According to MACE-MPA-0 (machine-learned potential), PdNiSn2 (space group #31) has a compression modulus of 85 GPa.
According to PBEsol, La2IrAuSi2 (space group #44) has an a of 4.228 Å, a b lattice parameter of 4.262 Å, a unit cell dimension c of 14.59 Å, a mass density of 9.135 g/cm3, a nearest-neighbor distance averaged over all atoms of 2.652 Å and a shortest Au–neighbor distance in the first coordination shell of 2.488 Å.
According to PET-MAD-S 1.6 (machine-learned potential), orthorhombic ZnSiN2 (space group Pna21) (+1% biaxial strain in the (010) plane) has a V/N of 10.4 Å³ per atom.
Measurements on unstrained MoB (I41/amd) find a volume of 10.23 Å³/atom (diffraction). According to PET-OMAD-S (machine-learned potential), alpha-MoB ((001) in-plane biaxial strain of -2.4%) has a V/N of 9.9 Å³ per atom.
According to PBEsol, GeBiSbTe4 (space group #160) ((0001) in-plane biaxial strain of +1%) has an E_strain of 1.263 meV atom⁻¹ and an average in-plane normal stress (+ tensile, − compressive) of 0.666 GPa.
According to PBE, B3 AlSb ((001) in-plane biaxial strain of -2.4%) has an E_strain of 9.104 meV atom⁻¹ and an average in-plane normal stress (+ tensile, − compressive) of -2.046 GPa.
At the PBEsol level, IrCu3 (space group R-3m) (on the lattice of IrCo3) shows a density of states within about 0.2 eV of the Fermi energy of 0.562 states/eV per atom and a mean Fermi speed of 4.805 10⁵ m/s.
Measurements on SnO2 (tetragonal, P42/mnm) find a band gap of 3.6 eV. At the PBE+D3 level, SnO2 (space group #164) shows a calculated bandgap of 1.92 eV.
At the r²SCAN level, TaW6 (space group #139) ((001) in-plane biaxial strain of -1.5%) (remark: doubtful) shows a density of states within about 0.2 eV of the Fermi energy of 0.319 states/eV per atom.
According to LAK, Al2PSb (space group R3m) (at 2 GPa) has a V/N of 24.7 Å³ per atom.
At the MACE-MPA-0 (machine-learned potential) level, Hf2MoN3 (space group #71) shows a V/N of 11.4 Å³ per atom.
At the PBEsol level, Hf3ZrO8 (space group P-4m2) (+1.6% biaxial strain in the (100) plane, other dimensions held) shows a nearest-neighbor distance averaged over all atoms of 2.072 Å, a shortest Zr–neighbor distance in the first coordination shell of 2.067 Å and a longest center-to-vertex distance in the Zr coordination polyhedron of 2.083 Å.
At the rVV10 level, TlSbSeTe (space group #25) shows a V/N of 31.0 Å³ per atom.
At the r²SCAN level, Ti2TaVO8 (space group #35) shows a magnetic moment of 0.17 μB per atom.
At the PET-OMat-S (machine-learned potential) level, Ga2NSb (space group P-4m2) (remark: doubtful: the cell is unstable against strain in DFT) shows an elastic stiffness constant C11 of 60.02 GPa, an elastic stiffness constant C12 of 98.61 GPa, an elastic stiffness constant C13 of 55.68 GPa, an elastic stiffness constant C33 of 94.74 GPa and an elastic stiffness constant C44 of 30.08 GPa.
Measurements on SiO2 (P42/mnm) find an optical gap of 8.75 eV (single crystal, 290 K, optical absorption threshold). At the HSE06@PBE level, SiO2 (space group #141) shows a calculated lowest direct bandgap of 8.936 eV.